scandium phosphide (ScP) [P63/mmc] / DFT (PBEsol) / incompressibility: 102 GPa
In5Ga3Se7S [P3m1] / r2SCAN+D3(BJ) / atomic volume: 27.2 Å^3/atom
InLaGe2O7 [C2/m] / r2SCAN meta-GGA (remark: doubtful) / reciprocal of the direction-averaged inverse hole effective mass: 2.608 mₑ
CdIn2GeP4 [I-42m], on the lattice of CdIn2GeAs4 / evGW@r2SCAN / calculated bandgap energy: 0.82 eV
Ru3NiAl4 [Cmmm], +0.8% uniaxial strain along [001] / r2SCAN meta-GGA / atomic volume: 13.0 Å^3/atom
MgMnPd2 [R-3m] / DFT (PBEsol) / DOS near EF (about ±0.4 eV): 0.485 states/eV per atom / highest spin moment of any atom: 3.961 Bohr magnetons
lithium orthoantimonate (Li3SbO4) [I4/mmm] / DFT (PBEsol) / calculated bandgap energy: 1.86 eV
Ag4PtCu3 [C2/m] / r2SCAN meta-GGA / heat of formation: 0.06 eV per atom
Mg3HgZnS5 [R3m] / HSE06 hybrid DFT / calculated bandgap energy: 2.24 eV
zirconium titanate (ZrTiO4) [R-3m] / r2SCAN+rVV10 (remark: doubtful: it includes the strain energy of another functional's geometry) / heat of formation: -3.46 eV per atom; vs experimental value: ZrTiO4 (Pbcn): formation enthalpy = -2024.1 kJ/mol (298 K)
Pb3MoO6 [C2/m] / MS2 / electron band mass: 0.62 mₑ
Hf2Cu2PbSiAs2 [P-4m2] / mBEEF / heat of formation: -0.33 eV per atom
C6H3I3 [P212121], at 6 GPa / r2SCAN+D3(BJ) / frequency of the lowest Γ-point optical mode (negative values denote imaginary frequencies): 37.34 1/cm
Sb2O2Se [Immm], at 1 GPa / optB88-vdW / DOS near EF (about ±0.2 eV): 0.067 states/eV per atom
FeMnPtPd2Ni3 [Pm], at 6 GPa / HSE06 hybrid DFT (remark: doubtful: the cell isn't fully relaxed) / atomic volume: 13.3 Å^3/atom
Al6Se5S [P3m1] / DFT-LDA / electron band mass: 0.50 mₑ
MoRuIrO6 [P3m1], -1.2% biaxial strain in the (0001) plane / PET-OMat-S (machine-learned potential) / strain-induced change in total energy: 3.738 meV/atom / average in-plane normal stress (+ tensile, − compressive): -5.009 GPa
RuCoAl [Cmcm] / r2SCAN+rVV10 / DOS near EF (about ±0.2 eV): 0.681 states/eV per atom / near-EF spin polarization: -42.83 % / highest spin moment of any atom: 1.972 Bohr magnetons
hexagonal vanadium disilicide / MACE-MPA-0 (machine-learned potential) / arithmetic mean of the Voigt and Reuss shear moduli: 148.8 GPa / isotropic Young's modulus in the Voigt–Reuss–Hill (VRH) scheme: 365.7 GPa / single-crystal elastic constant C11: 424.9 GPa / single-crystal elastic constant C12: 97.03 GPa / single-crystal elastic constant C13: 129.3 GPa / single-crystal elastic constant C33: 467.5 GPa; vs experimental value: shear modulus = 147.9 GPa (single crystal, Hill average of measured single-crystal elastic constants), Young's modulus = 331 GPa, C11 = 357.8 GPa (experimental value quoted from Chu et al. 1996), C12 = 50.6 GPa (experimental value quoted from Chu et al. 1996), C13 = 68.1 GPa (experimental value quoted from Chu et al. 1996), C33 = 422.3 GPa (experimental value quoted from Chu et al. 1996)
Ni4Ag5 [I4/mmm] / r2SCAN+rVV10 / net magnetization: 0.25 μB per atom
IrRhPb4 [P4/mmm] / rMGGAC / DOS near EF (about ±0.2 eV): 0.420 states/eV per atom
Zn2Ta3O8 [C2/m] / r2SCAN meta-GGA / heat of formation: -2.36 eV per atom
27H-SiC [P3m1], +1% uniaxial strain along [11-20], other dimensions held / EDIP (force field) / strain-induced change in total energy: 1.390 meV/atom / σ (uniaxial, tension positive): 4.269 GPa
Sc2AgCu2 [I4/mmm] / r2SCAN meta-GGA / atomic volume: 16.9 Å^3/atom
C4H4O2 [P-1] / r2SCAN+D3(BJ) / frequency of the lowest Γ-point optical mode (negative values denote imaginary frequencies): 66.11 1/cm
HfTiV2N4 [Pmm2], +1.6% uniaxial strain along [001] / TPSS / DOS near EF (about ±0.2 eV): 0.603 states/eV per atom
Pt5AlGe [P4/mmm] / DFT-LDA / calculated bandgap energy: 0.00 eV
Hg2GaAlCl4 [Cm] / r2SCAN meta-GGA / frequency of the lowest Γ-point optical mode (negative values denote imaginary frequencies): 18.50 1/cm
Ni6InGaN [P42/mmc] / PET-OMat-S (machine-learned potential) / incompressibility: 172 GPa
Ba6ScPbO2 [I4/mmm] / DFT (PBEsol) / atomic volume: 31.9 Å^3/atom
Ti2ReIr2CoAl2 [P-4m2] / DFT (PBEsol) / frequency of the lowest Γ-point optical mode (negative values denote imaginary frequencies): 121.0 1/cm
BeSe2 [Pa-3], at 2 GPa / r2SCAN meta-GGA / atomic volume: 17.0 Å^3/atom